Formula & Space group & System & Method & Remark & Result & observed \\
\hline
Sb2Se2Te & R-3m, #166 & Ru atom occupying a Sb lattice site, on 1 of 14 sublattice sites & rVV10 & doubtful & substitution energy E_sub 0.68 eV & - \\
La2NiGaSi2 & Imm2, #44 & - & MACE-MPA-0 (machine-learned potential) & - & atomic volume 21.6 Å^3/atom & - \\
Ti5Pd2NiSi8 & Pm, #6 & Ta atom occupying a Ti lattice site (site 3 of 5), 20% Ta doping & r²SCAN & - & a-axis length 6.367 angstrom; lattice constant b 3.707 angstrom; lattice parameter c 9.806 angstrom; average distance from the dopant site to its 7 nearest neighbors 2.624 angstrom; volumetric strain based on volume per atom 0.605 % & - \\
Zr3Ru4Ga & R-3m, #166 & Si atom occupying a Ga lattice site, on 1 of 4 sublattice sites & GGA-PBEsol & - & density of states within about 0.4 eV of the Fermi energy 0.358 states/eV per atom & - \\
CoAg2Cu (11-20) surface & R3m, #160 & 8.1 Å slab & HSE & - & work function φ 4.01 eV & - \\
Sc2CS (11-20) surface & P63/mmc, #194 & 6.8 Å slab & N12 & - & EA 2.95 eV & - \\
Al10As3P5Sb2 & Pm & - & PET-OMat-S (machine-learned potential) & - & G_VRH 37.18 GPa; Hill-averaged Young's modulus 96.44 GPa; highest Γ-point phonon frequency of the simulation cell 335.5 cm^-1; E_mix (ref. Al5As4Sb and Al5P4Sb, both R-3m) 7.331 meV/atom; Poisson's ratio from the Hill-averaged bulk and shear moduli 0.297; speed of sound (longitudinal, polycrystalline) 5.671 km/s & - \\
AgMnSe2 (10-10) surface & P-3m1, #164 & 6.5 Å slab & HSE & - & density of states within about 0.2 eV of the Fermi energy 0.275 states/eV per atom; DOS spin polarization near EF 99.98 %; maximum local spin moment 4.314 μB & - \\
HgTl & Pm-3m & (110) surface, 10.6 Å film & GGA-PBEsol & doubtful & density of states within about 0.2 eV of the Fermi energy 0.470 states/eV per atom & - \\
RhNbO4 & I41md, #109 & - & r²SCAN & - & a-axis length 6.702 angstrom; lattice parameter c 5.997 angstrom; theoretical density 6.405 g/cm^3; mean NN distance 1.963 angstrom; separation of the closest pair of atoms 1.914 angstrom & - \\
RbNiBr3 & P63/mmc & (11-20) surface, 10.9 Å film & r²SCAN+rVV10 & not the ground state & maximum local spin moment 1.556 μB & - \\
ordered In0.5Ga0.5Se & R3m, #160 & Al atom occupying a Ga lattice site (site 1 of 2), on 1 of 8 sublattice sites & r²SCAN+D3(BJ) & - & a-axis length 3.885 angstrom; lattice parameter c 49.49 angstrom; average distance from the dopant site to its 4 nearest neighbors 2.461 angstrom; volumetric strain based on volume per atom 0.041 % & - \\
La2Al2Se & R-3m & (10-11) surface, 14.9 Å film & r²SCAN & - & γ_surf 1.18 J/m^2 & - \\
Mg2Pt4Pd2B (101) surface & I4/mmm, #139 & 13.9 Å slab & HSE & doubtful: it includes the strain energy of another functional's geometry & γ_surf 1.70 J/m^2 & - \\
TaW4 (100) surface & I4/m, #87 & 10.7 Å slab & DFT-LDA & - & density of states within about 0.2 eV of the Fermi energy 0.765 states/eV per atom & - \\
Y3AgZn2 (101) surface & P4/mmm, #123 & 10.1 Å slab & DFT-LDA & doubtful: it includes the strain energy of another functional's geometry & γ_surf 1.54 J/m^2 & - \\
ordered In0.375Ga0.625N & Cm, #8 & neutral H interstitial, 32-atom supercell, elemental reference states & r²SCAN & - & formation enthalpy 1.89 eV & - \\
Hf2TaS4Se2 & P-1 & Sb substituting for Se, 1 in 8 & r²SCAN & doubtful: it includes the strain energy of another functional's geometry & substitution energy E_sub 2.49 eV & - \\
Fe2Al & I4/mmm & - & rMS-RPBEl & - & density of states within about 0.2 eV of the Fermi energy 0.496 states/eV per atom; average Fermi velocity 4.854 10⁵ m/s; DOS spin polarization near EF -23.69 %; maximum local spin moment 2.422 μB & - \\
beta-RbSiH3 & - & - & HSE & - & calculated band gap Eg 2.87 eV & - \\
AuAg2 & I41/amd, #141 & neutral Ag-on-Au antisite, 24-atom simulation cell, Ag-rich chemical potentials & GGA-PBEsol & doubtful: it relaxed to a cell whose proportions differ from the given one's by over 8% & formation enthalpy -0.02 eV & - \\
Pb3CdSSe3 & - & neutral Se-on-S antisite in a sheet, calculated in a cell of 32 atoms & DFT-LDA & doubtful & EA 3.91 eV & - \\
PbSn2S2Se (110) surface & Cmc21, #36 & 5.7 Å slab & HSE & - & calculated smallest direct gap 2.454 eV & - \\
MgTa2O6 & P42/mnm & Sc substituting for Ta, 1 in 8 & HSE & doubtful: the moment doesn't fit the electron count, so bands are partly filled on this k-mesh & calculated widest gap in the density of states around EF 3.831 eV; calculated ε(lowest unoccupied) − ε(highest occupied) 0.000 eV; M_tot per cell 1.749 μB; maximum local spin moment 0.441 μB & MgTa2O6 (P42/mnm): optical gap 4.28 eV (at an unstated temperature, from the absorption edge in transmission, on a single crystal) \\